First-principles data

At the vdW-DF-cx level, W2TiMoS8 (space group P3m1) (-0.8% biaxial strain in the (0001) plane) shows a calculated VBM–CBM gap of 0.00 eV. At the HSE06+D3 level, C14H14Cl2N2OHg (space group P-1) shows a calculated VBM–CBM gap of 2.90 eV. At the r2SCAN0 level, Y6WS12 (space group R-3) (-1.6% biaxial strain in the (0001) plane) shows a calculated VBM–CBM gap of 2.06 eV. According to hybrid DFT (HSE06), Fe3Ir8 (space group C2/m) (under +3.38% shear between [001] and [010]) has a calculated VBM–CBM gap of 0.00 eV. According to HISS, Cu3Sn (space group I4/mmm) has a calculated VBM–CBM gap of 0.00 eV. When Cu3Sn (Cmcm) is measured, the band gap is 0 eV (metallic, no gap). According to DFT (r2SCAN), Mo2As2P (space group Cm) has a calculated VBM–CBM gap of 0.00 eV. According to hybrid DFT (HSE06), Nb2WSi3C6 (space group P3m1) (-2% strain applied along the [1-100] axis) has a calculated VBM–CBM gap of 0.00 eV. According to rev-vdW-DF2, NbBSe (space group R-3m) has a calculated VBM–CBM gap of 0.00 eV. At the TPSS level, Ni2B (space group I4/mcm) shows a calculated VBM–CBM gap of 0.00 eV. In experiments on it, the band gap is 0 eV (metallic, no gap). At the hybrid DFT (HSE06) level, Hf5Ir4Co (space group P4/mmm) (remark: not the ground state) shows a calculated VBM–CBM gap of 0.00 eV. According to PBEsol+DMFT, FeGaAl (space group Pmmm) has a calculated VBM–CBM gap of 0.00 eV. At the hybrid DFT (HSE06) level, TaMoCo4 (space group P-3m1) shows a calculated VBM–CBM gap of 0.00 eV. At the hybrid DFT (HSE06) level, Ba2CaMgCd2N2As2 (space group Cm) shows a calculated VBM–CBM gap of 0.66 eV. At the hybrid DFT (HSE06) level, Cs2MnF6 (space group P-3m1) (-2% biaxial strain in the (0001) plane) shows a calculated VBM–CBM gap of 5.39 eV. According to DFT (PBEsol), Co3Pd2Fe3 (space group P3m1) (constrained to the Co3Pd2Ge3 lattice) has a calculated VBM–CBM gap of 0.00 eV. At the WC level, MnFePtNi (space group Pmmm) shows a calculated VBM–CBM gap of 0.00 eV. According to hybrid DFT (HSE06), Cu2GaMnSe4 (space group I-42m) has a calculated VBM–CBM gap of 0.00 eV. According to mTASK, HgAt2 (space group I-42d) has a calculated VBM–CBM gap of 1.98 eV. At the HSE06+D3 level, C10H10Br6IN2P (space group C2/m) (at 1 GPa) shows a calculated VBM–CBM gap of 1.61 eV. According to GW (G0W0@PBEsol), InAl5P2As4 (space group Cm) has a calculated VBM–CBM gap of 1.74 eV. According to hybrid DFT (HSE06), ordered Ba0.5Ca0.5N2 (space group C2) (under +1.5% shear between [001] and [010]) has a calculated VBM–CBM gap of 0.00 eV. At the WC level, NaLaTa2O6 (space group Fm-3m) shows a calculated VBM–CBM gap of 0.00 eV. At the LDA (VWN) level, LaLiCdAs2 (space group P3m1) shows a calculated VBM–CBM gap of 0.81 eV. At the DFT (r2SCAN) level, LiNbO3-type TiFeO3 shows a calculated VBM–CBM gap of 0.17 eV.